DFT results

CsRu2S2 (I4/mmm) was studied in r²SCAN+rVV10, where its density equals 6.26 g/cm³, its energy above competing phases equals -1 meV/atom, its cohesive energy equals 4.78 eV/atom and its states at Fermi level equals 0.26 per eV per atom. Within DFT-r2SCAN, the (1 0 1) Fe₈Co surface (I4/mmm, #139) is found to have a work function of 3.99 eV. Within r²SCAN+rVV10, Y3InN (Pm-3m) is found to have a volume of 22.0 Å³/atom. Bi₂Se (P-3m1, #164) was studied in rev-vdW-DF2, where its volume equals 31.2 Å³/atom. Within r²SCAN+U+rVV10, Ni7MoO16 (P-1) is found to have a net magnetic moment of 0.00 μB/atom. Within r²SCAN+rVV10, CdZn4Se5 (I-4m2) is found to have a formation energy of -0.80 eV/atom. The (100) surface of BaNb2O6 (Fm-3m) was studied in HSE06, as a correction to r²SCAN (remark: the crystal distorts in a learned potential), where its electron affinity by HSE06 equals 3.29 eV and its ionisation energy by HSE06 at the most stable face equals 6.05 eV. pyrochlore Lu2V2O7 (Fd-3m) was studied in r²SCAN+U, where its largest atomic moment equals 0.84 μB, its magnetisation equals 0.19 T and its lead of parallel spins over the best other order equals 6 meV per magnetic atom. When it is measured, the ordered moment is 0.95 μB (powder, for V, 5 K, SQUID saturation moment per V) and the net moment is 0.176 μB/atom (at 5 K, by magnetisation measurements, on a polycrystal). Within DFT-HSE06, LiGe3SbTe5 (R3m) is found to have a formation energy of -0.22 eV/atom. AgNb₂Se₄ (P3m1, #156) was studied in r²SCAN+rVV10, where its net magnetic moment equals 0.00 μB/atom. the (11-26) InSnTe₂ surface (R-3m, #166) was studied in r²SCAN+rVV10, where its surface energy equals 0.39 J/m2. Fe₂VSe₃ (Pmmn, #59) was studied in r²SCAN+rVV10 (remark: the magnetic order is undecided), where its net magnetic moment equals 0.00 μB/atom. Within DFT-r2SCAN, interstitial Cu in PbZrO3 (Pbam) (remark: may include the filling of a band) is found to have a binding energy of one added Cu atom of -3.30 eV. Within HSEsol, Cd8InAl7Sb8Te8 (P1) is found to have a volume of 31.4 Å³/atom. Within r²SCANh, CaZn₁₅Nb₈N₂₄ (P1, #1) is found to have a calculated band gap of 3.10 eV. the (2 1 0) Mg₂Ag₅Ga₃ surface (P4/mmm, #123) was studied in DFT-r2SCAN, where its surface energy equals 0.76 J/m2. Interstitial Al in wurtzite InSb (P63mc) was studied in the study of a defect (r²SCAN+rVV10, against HSE06's band edges), where its defect's formation energy in mid-gap, under the growth that favours it equals 1.58 eV and its interstitial's formation energy in mid-gap, from its element equals 1.44 eV. A neutral Ga vacancy in SrGa2As2 (P2/m) (Ga-rich) was studied in r²SCAN+rVV10, where its formation energy equals 2.15 eV. Ga₄SnSb₂Te (I-42m, #121) was studied in DFT-HSE06, where its complexity factor of the holes in HSE06 equals 1.9, its hole mass in HSE06, in the lightest direction equals 0.31 mₑ, its hole mass in HSE06, in the heaviest direction equals 0.31 mₑ, its least vertical distance from the holes' band to the next, near its edge, in HSE06 equals 0.00 eV, its assured complexity factor of the holes in HSE06 equals 1.9 and its assured density-of-states mass of the holes in HSE06 equals 0.47 mₑ. Within r²SCAN+rVV10, MgCdTe₂ (R3m, #160) is found to have a volume of 34.0 Å³/atom. AgBiBr₄ (P2/m, #10) was studied in a search for hops corrected in HSE06 (with a learned potential, which alone relaxed some or all structures), where its migration barrier for Br by vacancies along the easiest path, by HSE06 equals 0.17 eV. Within DFT-r2SCAN, W₃₂C₁₅O (C2, #5) (spin-paired calculation) is found to have a density of 16.88 g/cm³, a cohesive energy of 7.76 eV/atom and a states at Fermi level of 0.493 per eV per atom. Within r²SCAN+rVV10, MoTe₆O₆F₃₀ (P-1, #2) is found to have a bulk modulus of 18 GPa. Within DFT-r2SCAN, Ta₂CoAl₃ (R-3m, #166) is found to have a shear modulus of 131 GPa and a Young's modulus of 317 GPa. A neutral vacant In site (Va_In) in AgMg₂InTe₄ (I-42m, #121) was studied in DFT-PBEsol, where its change of the net moment by a vacancy equals 0.00 μB. the (0 0 1) SrGd₂O₄ surface (Pnma, #62) was studied in DFT-r2SCAN (remark: with the H2O split), where its adsorption energy of H2O on a metal or metalloid ion equals -1.62 eV and its adsorption energy of H2O on a metal or metalloid ion less that of NH3 equals -0.74 eV. Ca2Cu2HfS5 (C2/m) was studied in DFT-HSE06, where its calculated band gap equals 1.02 eV. the (0 0 1) parkerite-type Rh₃Bi₂S₂ surface was studied in r²SCAN+rVV10, where its work function equals 4.59 eV. Within DFT-HSE06, BiMg₂VO₆ (Cmcm, #63) is found to have an electronic permittivity of 3.52, a lowest optical vibration at Γ of 19 cm⁻¹ and a highest vibration at Γ, with the longitudinal shift of 1011 cm⁻¹. Within DFT-r2SCAN, BaCr₂As₂ (I4/mmm, #139) is found to have a bulk modulus of 55 GPa. Within DFT-r2SCAN, interstitial Al in Hf2ZrNi4Si4 (Immm) (remark: with the framework broken) is found to have a binding energy of one added Al atom of -3.19 eV. α-GaAsO₄ was studied in DFT-r2SCAN, where its density equals 4.19 g/cm³, its energy above competing phases equals -56 meV/atom and its cohesive energy equals 4.45 eV/atom. As measured, it has a density of 4.2 g/cm³ (hexagonal, calculated from X-ray cell).